DFT results

hybrid DFT (HSE06) run on CsCuAs (space group C2/m) finished: theoretical energy gap = 0.00 eV
DFT (LDA) run on RbNaCdO2 (space group C2/c), (001) surface, 9.6 Å film finished: valence band maximum below the vacuum level = 3.75 eV
SevenNet-l3i5 (machine-learned potential) run on CoCuSn4 (space group R-3m) (remark: without LO-TO splitting) finished: top zone-centre optical mode = 138 cm^-1
DFT-PBEsol run on CaZrAs2O8 (space group C2/m) finished: orientationally averaged electronic relative permittivity εr,∞ = 3.482, long-wavelength index of refraction (isotropic average) = 1.866
G0W0+BSE run on CaBi2O6 (space group P-31m) finished: ground-state direct-exciton binding energy = 0.506 eV, n(589 nm) with excitonic effects = 2.234
DFT-PBEsol run on DyCo2Si2 (space group I4/mmm) finished: cell length a = 3.828 Å, unit-cell edge length c = 9.639 Å, crystallographic density Dx = 7.915 g/cm³, mean NN distance = 2.392 Å, minimum nearest-neighbour distance = 2.246 Å [experimental value: a = 3.885, c = 9.748 Å (diffraction)]
DFT (r2SCAN) run on Sr2Sn, (001)-cut slab, ~10 Å thick, outermost Sr replaced by Ba finished: valence band maximum below the vacuum level = 2.25 eV
MS-B86bl run on Pd3Au2AgSn6 (space group C2/m), Ga-for-Sn substitution (Ga(Sn)) (next to 2 Ag, 1 Au and 3 Pd), 1 of 18 replaced finished: DOS within ~0.4 eV of EF = 0.350 states/eV per atom
mBEEF run on In4GaAl2As7 (space group P1), neutral Al monovacancy (V(Al)) (site 1 of 2), 28-atom supercell, referenced to the pure elements (remark: doubtful: it includes the strain energy of another functional's geometry) finished: formation enthalpy = 4.41 eV
r2SCAN+SOC run on ScAg8 (space group I4/mmm) finished: DOS within ~0.2 eV of EF = 0.432 states/eV per atom
DFT-PBEsol run on Y4Po3Te (space group Pm-3m) finished: theoretical energy gap = 0.00 eV
hybrid DFT (HSE06) run on Ti4C3Bi (space group R-3m), (11-20) facet, t_film = 4.7 Å finished: vacuum work function = 3.86 eV
DFT (r2SCAN) run on Mg4In2AsPN8 (space group Pm) finished: G_VRH = 79.65 GPa, Hill Young's modulus EH = 203.5 GPa, Mg2InPN4–Mg2InAsN4 mixing energy (Pmn21 endmembers as reference) = 4.419 meV per atom, Poisson's ratio (Hill) = 0.277, polycrystalline longitudinal sound velocity = 7.503 km/s, speed of sound (shear waves, polycrystal) = 4.165 km/s
mBJ run on FeSi-type RuSi (space group P2_13) finished: theoretical energy gap = 0.24 eV [experimental value: band gap 0.26 eV (electrical transport)]
DFT (r2SCAN) run on Y5CuTe4 (space group I4/m) finished: DOS within ~0.2 eV of EF = 0.374 states/eV per atom
DFT (r2SCAN) run on LaLuCu2O5 (space group Cm) finished: crystallographic density Dx = 7.458 g/cm³, mean NN distance = 1.995 Å, cell length a = 12.69 Å, unit-cell parameter b = 3.950 Å, unit-cell edge length c = 4.993 Å, angle between the a and c axes of the conventional cell = 112.1 °
r2SCAN+D3(BJ)-ATM run on RbLi2F3 (space group I4/mmm), (100) facet, t_film = 9.6 Å finished: E_surf = 0.59 J/m^2
DFT (r2SCAN) run on SrCu (space group C2/m) finished: theoretical energy gap = 0.00 eV
r2SCAN+rVV10 run on CoGa2 (space group Cmcm), (001) facet, t_film = 17.2 Å finished: E_surf = 1.77 J/m^2
r2SCAN+SOC run on Hf2Ta2C3 (space group C2/m), (001) surface, 5.3 Å film finished: E_surf = 2.61 J/m^2
DFT (LDA) run on AuIn2 (space group Fm-3m), Y substituting for In, 1 in 16 finished: DOS within ~0.4 eV of EF = 0.372 states/eV per atom
HISS run on Ba3Sc2Bi4 (space group C2/m) finished: theoretical minimum direct band gap = 0.891 eV
DFT-PBEsol run on Fe5Co6Al, (001)-cut slab, parent-cubic {110} orientation, with a thickness of about 12 Å finished: cell length a = 3.968 Å, unit-cell parameter b = 5.612 Å, mean NN distance = 2.391 Å, thickness between the outermost atoms = 10.00 Å
BEEF-vdW run on Sc3Ir2Cu (space group P4/mmm), (110) surface, 6.7 Å film (remark: doubtful: it includes the strain energy of another functional's geometry) finished: E_surf = 1.54 J/m^2
r2SCAN+D3(BJ)-ATM run on α-PbO2-type GeO2 (space group Pbcn), Be-for-Ge substitution (Be(Ge)), 1 of 16 replaced finished: substitution energy E_sub = 3.04 eV
DFT (r2SCAN) run on Hf6AuAs2 (space group P-62m), (10-10) facet, t_film = 19.3 Å finished: mean NN distance = 2.771 Å, film thickness t from the outermost nuclear positions = 17.70 Å, minimum nearest-neighbour distance = 2.687 Å
vdW-DF-cx run on TiAg4 (space group I4/m), (100) facet, t_film = 6.4 Å finished: DOS within ~0.2 eV of EF = 0.984 states/eV per atom
hybrid DFT (HSE06) run on La2ScFeO6 (space group P-1), neutral O interstitial, 30-atom cell (remark: not the ground state; doubtful) finished: theoretical maximum gap around the Fermi energy = 3.344 eV
DFT-PBEsol run on Rb2Se5 (space group C2/m) finished: lowest zone-center optical phonon frequency (negative if imaginary) = 41.10 cm^-1
DFT (r2SCAN) run on Sr2Au4CuSi3 (space group P-4m2), Ni substituting for Au (site 2 of 3), 1 in 12 finished: DOS within ~0.4 eV of EF = 0.349 states/eV per atom
DFT (r2SCAN) run on hexagonal Laves phase MgIr2, (10-10) facet, t_film = 13.4 Å finished: DOS within ~0.2 eV of EF = 0.775 states/eV per atom
PBEsol+DMFT run on L21 Co2MnGa, Pb-for-Ga substitution (Pb(Ga)), 1 of 8 replaced finished: largest screened d-shell local moment in the paramagnetic phase = 3.393 μB, largest instantaneous d-shell moment m_inst = 3.581 μB